Crystal; Space group; Case; Functional; Remark; Result; experiment
indium gallium arsenide In3GaAs4; P-4m2; -; HSE06; -; "calculated widest gap near the Fermi level 0.463 eV; calculated gap between filled and empty levels 0.463 eV"; In0.75Ga0.25As (alloy, F-43m): band gap = 0.57 eV (12 K, band-to-band photoluminescence peak)
radium magnesium fluoride Ra2MgF6; I4/mmm; neutral missing fluorine atom (v_F) (2-fold site), 45-atom supercell; DD-RSH-CAM; -; "calculated widest gap near the Fermi level 7.104 eV; calculated gap between filled and empty levels 3.580 eV; net spin moment of the cell 1 μB; largest spin moment on one atom 0.029 μB"; -
double perovskite Sr2AlNbO6; -; substitutional mercury on the aluminum site (Hg_Al), 1 in every 4 substituted; r2SCAN; doubtful; calculated widest gap near the Fermi level 2.122 eV; -
ilmenite-type ZnTiO3; R-3; Bi substituting for Zn, 1 in 8; r2SCAN; -; "calculated widest gap near the Fermi level 2.675 eV; calculated gap between filled and empty levels 0.000 eV"; undoped ZnTiO3 (R-3): band gap = 3.1 eV
In2Ge2O7; Fd-3m; substitutional strontium on the indium site (Sr_In), 1 in every 8 substituted; HSE06; doubtful: the cell isn't fully relaxed; "calculated widest gap near the Fermi level 2.841 eV; calculated gap between filled and empty levels 0.000 eV; net spin moment of the cell 1 μB; largest spin moment on one atom 0.113 μB"; undoped In2Ge2O7 (C2/m): band gap = 4.43 eV
Cu2AlBS4; I-4; -; HSE06; -; "calculated widest gap near the Fermi level 3.028 eV; calculated gap between filled and empty levels 3.028 eV"; -
β-MgMoO4; -; -; DSH; -; "calculated widest gap near the Fermi level 6.846 eV; calculated gap between filled and empty levels 6.846 eV"; band gap = 4.97 eV (single crystal, optical absorption edge)
scandium indium telluride ScInTe3; Cc; substitutional lutetium on the scandium site (Lu_Sc), 1 in every 6 substituted; HSE06; -; "calculated widest gap near the Fermi level 1.176 eV; calculated gap between filled and empty levels 1.176 eV"; -
Mg2AgGaTe4; I-42m; -; LDA; -; "calculated widest gap near the Fermi level 1.163 eV; calculated gap between filled and empty levels 1.163 eV"; -
KH3Cu2P2O8F2; C2/m; neutral missing phosphorus atom (v_P), 36-atom supercell; HSE06; -; "calculated widest gap near the Fermi level 1.821 eV; calculated gap between filled and empty levels 1.561 eV; net spin moment of the cell 7 μB; largest spin moment on one atom 1.069 μB"; -
nickel molybdenum oxide Ni2Mo3O8; P6_3mc; -; B1WC; -; "calculated widest gap near the Fermi level 2.365 eV; calculated gap between filled and empty levels 2.365 eV; largest spin moment on one atom 1.693 μB"; band gap = 1.7 eV (polar hexagonal A2Mo3O8 (kamiokite type), single crystal, optical transmittance), ordered moment = 1.1 μB (hexagonal, polar honeycomb M2Mo3O8 type, single crystal, for Ni, 2 K, single-crystal neutron diffraction)
calcium titanium oxide Ca6TiO8; Fm-3m; substitutional nitrogen on the oxygen site (N_O) (5-fold site), 12.5% N-doped; LDA; -; "calculated widest gap near the Fermi level 2.397 eV; calculated gap between filled and empty levels 0.000 eV"; -
rubidium scandium silver fluoride Rb2ScAgF6; I4/mmm; substitutional chlorine on the fluorine site (Cl_F), 1 in every 18 substituted; HSE06; -; "calculated widest gap near the Fermi level 4.673 eV; calculated gap between filled and empty levels 4.673 eV"; -
potassium lithium zirconium telluride K2Li2ZrTe4; C222; substitutional niobium on the zirconium site (Nb_Zr), 1 in every 4 substituted; HSE06; doubtful; calculated widest gap near the Fermi level 1.290 eV; -
K3CuC4N4; R3c; substitutional arsenic on the carbon site (As_C) (2-fold site), 1 in every 8 substituted; HSE06; -; "calculated widest gap near the Fermi level 2.376 eV; calculated gap between filled and empty levels 1.193 eV; net spin moment of the cell 1 μB; largest spin moment on one atom 0.316 μB"; -
stannite Cu2HgSiTe4; I-42m; substitutional cadmium on the copper site (Cd_Cu), 1 in every 8 substituted; HSE06; -; "calculated widest gap near the Fermi level 0.662 eV; calculated gap between filled and empty levels 0.000 eV"; -
Sn5S6Se4; Cm; Cl substituting for Se (site 3 of 4), 1 in 8; HSE06+D3(BJ); -; "calculated widest gap near the Fermi level 1.399 eV; calculated gap between filled and empty levels 0.000 eV"; undoped SnS1.2Se0.8 (alloy, P-3m1): optical gap = 1.71 eV (300 K, piezoreflectance)
Bi2InS4I; C2/m; substitutional arsenic on the sulfur site (As_S) (next to 1 Bi and 2 In), 1 in every 24 substituted; DD-PBE0; -; "calculated widest gap near the Fermi level 0.961 eV; calculated gap between filled and empty levels 0.770 eV; net spin moment of the cell 1 μB; largest spin moment on one atom 0.297 μB"; -
rubidium potassium calcium antimonide RbKCa2Sb2; P4mm; substitutional barium on the rubidium site (Ba_Rb), 1 in every 4 substituted; LDA; doubtful: the moment doesn't fit the electron count, so bands are partly filled on this k-mesh; "calculated widest gap near the Fermi level 1.465 eV; calculated gap between filled and empty levels 0.000 eV"; -
Tl3CO3F; P63/m; Ge substituting for C, 1 in 4; PBEsol; -; "calculated widest gap near the Fermi level 2.316 eV; calculated gap between filled and empty levels 2.316 eV"; -
sodium titanium chloride NaTi2Cl6; P-31m; neutral missing titanium atom (v_Ti), 27-atom supercell; PBEsol; doubtful: it relaxed to a cell whose proportions differ from the given one's by over 8%; "calculated widest gap near the Fermi level 2.171 eV; calculated gap between filled and empty levels 0.000 eV"; -
In3Ga5Se8; P3m1; -; HSE06+D3(BJ); -; "calculated widest gap near the Fermi level 1.341 eV; calculated gap between filled and empty levels 1.341 eV"; -
lanthanum selenide LaSe2; C2/m; neutral missing lanthanum atom (v_La), 24-atom supercell; r2SCAN; -; "calculated widest gap near the Fermi level 1.504 eV; calculated gap between filled and empty levels 0.000 eV"; LaSe2 (P21/c): band gap = 1.06 eV (film, optical transmission)
potassium copper sulfide KCuS; Pnma; substitutional nickel on the copper site (Ni_Cu), 1 in every 8 substituted; RS-DDH; -; "calculated widest gap near the Fermi level 3.549 eV; calculated gap between filled and empty levels 3.549 eV; net spin moment of the cell 1 μB; largest spin moment on one atom 0.960 μB"; -